At the PBEsol level, fcc gold shows a lattice parameter along the a axis of 4.103 angstrom, a D_calc of 18.94 g/cc and an average distance from each atom to its closest neighbor of 2.901 angstrom. In the lab, it shows a = 4.078 Å (fcc, 298 K) and a density of 19.3 g/cm³ (fc cubic, 293 K). According to r2SCAN, Ag3KSe2 in C2/m has a lattice parameter along the a axis of 16.54 angstrom, a b lattice parameter of 4.368 angstrom, a unit-cell parameter c of 8.868 angstrom, a D_calc of 5.960 g/cc, an average distance from each atom to its closest neighbor of 2.751 angstrom and a ∠(a, c) of the conventional cell of 115.1 °. Experimentally, it has a = 16.61, b = 4.384, c = 8.759 Å (crystal structure determination, on the paper's own axes). At the PBEsol level, In3Al3P4As2 in Cm (+1.6% biaxial strain in the (010) plane) shows a lattice parameter along the a axis of 15.27 angstrom, a b lattice parameter of 4.012 angstrom, a unit-cell parameter c of 9.815 angstrom, a D_calc of 4.014 g/cc, an average distance from each atom to its closest neighbor of 2.445 angstrom and a shortest center-to-vertex distance in the P coordination polyhedron of 2.381 angstrom. At the PBE level, W3Mo4 in Fmmm (+1.6% biaxial strain in the (001) plane) shows a lattice parameter along the a axis of 3.224 angstrom, a b lattice parameter of 4.561 angstrom, a unit-cell parameter c of 30.95 angstrom, a D_calc of 13.65 g/cc, an average distance from each atom to its closest neighbor of 2.732 angstrom and a shortest center-to-vertex distance in the W coordination polyhedron of 2.737 angstrom.